Simulation summary

1. cubic boron monoarsenide, under uniaxial strain of -1.5% in the [001] direction: r2SCAN+D3(BJ)-ATM volume per atom 13.4 Å³/atom [measured: unstrained BAs (F-43m): volume 13.63 Å³/atom (diffraction)]
2. CsTlI2 [R3m]: r²SCAN lowest zone-center optical phonon frequency (negative if imaginary) 32.46 cm^-1, ⟨ε_∞⟩ 3.559, isotropically averaged refractive index n(λ → ∞) 1.887, Δn (n_e − n_o) -0.032
3. Ag8TeSe3 [P1]: PET-OMAD-S+D3(BJ) (machine-learned potential) (remark: doubtful: it relaxed to a cell whose proportions differ from the given one's by over 8%) isotropic shear modulus μ (Hill approximation) 16.88 GPa, aggregate Young's modulus Y (VRH) 47.52 GPa, maximum zone-centre vibrational frequency of the computational cell 207.2 cm^-1, mixing enthalpy with respect to P212121 Ag2Te and P212121 Ag2Se 2.265 meV atom⁻¹, VRH Poisson's ratio 0.407, longitudinal wave velocity of the polycrystalline aggregate 3.440 km s⁻¹
4. Ca4AsS2Cl [I4/mmm]: DSH calculated VBM–CBM gap 2.82 eV
5. Sn2Ge5C [Cmm2], -0.8% biaxial strain in the (100) plane: rSCAN N(E) within ~0.2 eV of E_F 0.095 states/eV per atom
6. high-temperature tetragonal niobyl phosphate, biaxial ε_∥ = +0.8%, (100) plane: HSE06 calculated minimum direct band gap 5.242 eV, strain energy 1.018 meV atom⁻¹, direction-averaged in-plane stress σ_ip (positive for tension) 1.642 GPa
7. Ca2VO3 [Immm]: HSE06 length of lattice vector a 3.267 angstrom, cell length b 4.635 angstrom, c 9.767 angstrom, density 4.021 g/cm³, average nearest-neighbor distance ⟨d_NN⟩ 2.259 angstrom, smallest first-neighbour distance of oxygen 2.219 angstrom
8. CuBiTiS4 [Imma]: PET-OMat-S (machine-learned potential) isotropic shear modulus μ (Hill approximation) 33.33 GPa, aggregate Young's modulus Y (VRH) 85.59 GPa, VRH Poisson's ratio 0.284, longitudinal wave velocity of the polycrystalline aggregate 4.687 km s⁻¹, aggregate shear-wave velocity V_S 2.575 km s⁻¹, θ_D^el 308.9 K
9. BaIn2Se4 [I422]: BEEF-vdW elastic stiffness constant C33 65.73 GPa, elastic stiffness constant C44 12.55 GPa, maximum zone-centre vibrational frequency of the computational cell 224.4 cm^-1, VRH Poisson's ratio 0.253, longitudinal wave velocity of the polycrystalline aggregate 2.879 km s⁻¹, aggregate shear-wave velocity V_S 1.655 km s⁻¹
10. BaIr2Cu [R3m], -3.6% (0001) biaxial strain, out-of-plane dimension fixed: r2SCAN+SOC N(E) within ~0.2 eV of E_F 0.909 states/eV per atom, mean carrier speed at the Fermi energy 2.809 10⁵ m/s, strain energy 74.38 meV atom⁻¹, direction-averaged in-plane stress σ_ip (positive for tension) -15.65 GPa
11. Ga2S2Se [Imm2]: HISS calculated VBM–CBM gap 2.11 eV
12. ScAgS2 [P3m1]: PET-OMat-S (machine-learned potential) formation energy from the elements -1.22 eV atom⁻¹
13. RbLiSe [P4/nmm]: PET-OMat-S (machine-learned potential) volume per atom 27.2 Å³/atom
14. kotulskite (palladium monotelluride), under uniaxial strain of -1.2% in the [1-100] direction: PBEsol volume per atom 21.0 Å³/atom [measured: unstrained PdTe (P63/mmc): volume 21.17 Å³/atom (diffraction)]
15. CaCd2Ag2 [I4/mmm]: PBEsol intraband plasma frequency ω_p (isotropic average) 6.350 eV, bare in-plane plasma frequency ω_p,ab 6.108 eV, unscreened plasma frequency along c 6.809 eV, direction-averaged resistivity scaling figure of merit (ρ_0λ) 11.13 10⁻¹⁶ Ω m², basal-plane ρλ 11.73 10⁻¹⁶ Ω m², (ρλ)_c 10.11 10⁻¹⁶ Ω m²
16. Sr2SnI6 [C2/m], biaxial ε_∥ = +3%, (001) plane: r2SCAN50 calculated minimum direct band gap 5.273 eV
17. GaAl3AsSb3 [R3m], [1-100] axis strained by +3%, remaining dimensions unchanged: PBEsol0 calculated minimum direct band gap 1.229 eV
18. CuIn4 [Pm-3m]: HSE06 (remark: doubtful) N(E) within ~0.2 eV of E_F 0.353 states/eV per atom
19. La2Mn2O3Te2 [I4/mmm], biaxial ε_∥ = -0.8%, (100) plane: MACE-MPA-0 (machine-learned potential) strain energy 0.989 meV atom⁻¹, direction-averaged in-plane stress σ_ip (positive for tension) -0.981 GPa
20. Eu2Mg2SiGe [Pmc21]: r²SCAN longitudinal wave velocity of the polycrystalline aggregate 4.312 km s⁻¹, aggregate shear-wave velocity V_S 2.627 km s⁻¹, θ_D^el 299.4 K
21. Sr2CAs2BrI [Cm]: r²SCAN static dielectric constant 11.4
22. VAl2 [Cmmm], cell parameters taken from TiAl2: HSE06 calculated VBM–CBM gap 0.00 eV
23. LaPd4Zn [Cmmm]: LDA volume per atom 17.2 Å³/atom
24. SrMgZn2H7F [Amm2]: optB86b-vdW (remark: doubtful: it includes the strain energy of another functional's geometry) formation energy from the elements -0.44 eV atom⁻¹
25. FePtAl2 [P4/mmm]: PBEsol+DMFT max. long-lived d moment (PM state) 0.064 μ_B, largest unscreened (instantaneous) d-shell local moment 1.573 μ_B, quasiparticle mass enhancement 1.140
26. Ag2HgSiSe4 [I-42m], [110]–[001] shear strain: +4.5%: HSE06 calculated VBM–CBM gap 0.87 eV
27. MgCd2Se3 [P3m1]: r2SCAN+D3(BJ)-ATM volume per atom 27.6 Å³/atom
28. L21 Zr2TiAl: SCAN+rVV10 N(E) within ~0.2 eV of E_F 0.725 states/eV per atom, mean carrier speed at the Fermi energy 3.114 10⁵ m/s, degree of spin polarisation around E_F -25.50 %, largest on-site spin moment 1.473 μ_B
29. In5GaAl2O12 [P1]: r²SCAN lowest zone-center optical phonon frequency (negative if imaginary) 111.0 cm^-1, ⟨ε_∞⟩ 3.962, isotropically averaged refractive index n(λ → ∞) 1.991
30. HfCo2B2 [I4/mmm]: BEEF-vdW (remark: without LO-TO splitting) highest-frequency Γ mode without LO–TO splitting 563 cm^-1
31. Sc2Co5NiB4 [Cmmm]: PBEsol B_0 240 GPa
32. Pd3Al [Pm-3m]: HSE06 (remark: without LO-TO splitting) highest-frequency Γ mode without LO–TO splitting 229 cm^-1